GeSiO4 (I-4) / rigid-ion Morse (force field) (remark: doubtful) / V/N 19 Å^3/atom
Li2AuGa (F-43m) / LDA / V/N 14 Å^3/atom; vs measured: volume = 14.81 Å³/atom (diffraction)
Nowotny–Juza LiZnP / PBEsol / V/N 15 Å^3/atom; vs measured: volume = 16.08 Å³/atom (diffraction)
rock-salt CaSe (Fm-3m) / PBE / V/N 26 Å^3/atom
AlB3P4 (P-43m) / PET-OMAD-S (machine-learned potential) / V/N 14 Å^3/atom
zinc blende InP, external pressure of 2 GPa / PBEsol+D3(BJ) / V/N 24 Å^3/atom; vs measured: InP (F-43m) at ambient pressure: volume = 25.03 Å³/atom (diffraction)
TaP (P-6m2) / PBEsol / V/N 15 Å^3/atom
NaHgF2 (R-3m) / SevenNet-l3i5 (machine-learned potential) (remark: doubtful: it relaxed to a cell whose proportions differ from the given one's by over 8%) / V/N 17 Å^3/atom
VMoN2 (Imm2) / PBE / V/N 9 Å^3/atom
Lu2ZrB6 (R-3m) / PET-OMAD-S (machine-learned potential) / V/N 10 Å^3/atom
rutile MgF2 (P42/mnm), -1% uniaxial strain along [001] / PBE+D3(BJ) / V/N 11 Å^3/atom; vs measured: unstrained MgF2 (P42/mnm): volume = 10.87 Å³/atom (diffraction)
L12 ZrIr3 (Pm-3m) / LDA / V/N 15 Å^3/atom; vs measured: volume = 15.33 Å³/atom (diffraction)
NaTaN2 (R-3m) / PBEsol / V/N 12 Å^3/atom
breithauptite (NiSb) / r²SCAN / V/N 17 Å^3/atom; vs measured: volume = 17.22 Å³/atom (diffraction)
rock salt AgCl, external pressure of 4 GPa / r²SCAN / V/N 20 Å^3/atom; vs measured: AgCl (Fm-3m) at ambient pressure: volume = 21.33 Å³/atom (diffraction)
hcp Y (P63/mmc) / r²SCAN / V/N 33 Å^3/atom; vs measured: volume = 33.01 Å³/atom (diffraction)
auricupride (AuCu3) / r²SCAN / V/N 13 Å^3/atom; vs measured: volume = 13.08 Å³/atom (diffraction)
NiAs-type VP / PBEsol / V/N 13 Å^3/atom; vs measured: volume = 13.62 Å³/atom (diffraction)
Sn2CuIn (P-6m2) / r2SCAN+D3(BJ) / V/N 23 Å^3/atom
Ag2S (Pn-3m) / PBE / V/N 27 Å^3/atom; vs measured: Ag2S (P21/c): volume = 18.93 Å³/atom (diffraction)
2H-SiC, ε_biax = -1.6% in the (11-20) plane / r2SCAN+D4 / V/N 10 Å^3/atom; vs measured: unstrained SiC (P63mc): volume = 10.34 Å³/atom (diffraction)
rock-salt MgS (Fm-3m) / PBE / V/N 18 Å^3/atom; vs measured: volume = 17.61 Å³/atom (diffraction)
Hf2TiZrN4 (I-4m2) / PBEsol / V/N 11 Å^3/atom
HfMg2B6 (R-3m) / PBEsol / V/N 10 Å^3/atom